Simulation summary

* SrCa4As2Te (I4/mcm): DFT-PBE atomic volume 30.1 A^3/atom
* VPd₂Be₂ (P4mm, no. 99): DFT-r2SCAN formation energy -0.40 eV atom⁻¹
* Y2MgH8 (I4/mmm): DFT-HSE06 calculated minimum vertical gap between the valence and conduction bands 2.04 eV
* KNbF₆ (R3m, no. 160): DFT-PBE formation energy -3.15 eV atom⁻¹
* AgVO₃ (R-3, no. 148): r2SCAN+U mass per unit volume 5.78 g/cc, energy above the convex hull of competing phases 22 meV per atom [experimental value: AgVO3 (orthorhombic): density = 5200 kg/m³, or 5.2 g/cm³]
* ScSBr (P3m1, no. 156): DFT-HSE06 calculated bandgap 3.64 eV
* RbSc₂F₇ (P4/mmm, no. 123): DFT-r2SCAN calculated bandgap 6.84 eV
* TiNi₂ (I4/mmm, no. 139): DFT-r2SCAN atomic volume 12.2 A^3/atom
* β-CuI (P-3m1, no. 164): DFT-r2SCAN atomic volume 27.7 A^3/atom [experimental value: CuI (F-43m): volume = 27.74 Å³/atom (diffraction)]
* LiNi₂H₃ (P-3m1, no. 164): DFT-r2SCAN atomic volume 6.5 A^3/atom
* Rb2CuCl4·2H2O (P42/mnm): r2SCAN+rVV10 (remark: the magnetic order is undecided) maximum local magnetic moment 0.67 μB, μ0M 0.05 T
* Zr₃N₄ (I-43d, no. 220): DFT-PBE formation energy -1.35 eV atom⁻¹
* GdCo₂In (Pmma, no. 51): DFT-r2SCAN formation energy -0.27 eV atom⁻¹
* MnCoGe (P4/nmm, no. 129), transition: Néel: PBE force theorem, Monte Carlo Néel temperature T_N from force-theorem exchange parameters 580 K
* CrTiCl₃F₃ (C2/c, no. 15): r2SCAN+U calculated bandgap 0.81 eV
* Ca2Bi (I4/mmm): DFT-r2SCAN formation energy -0.93 eV atom⁻¹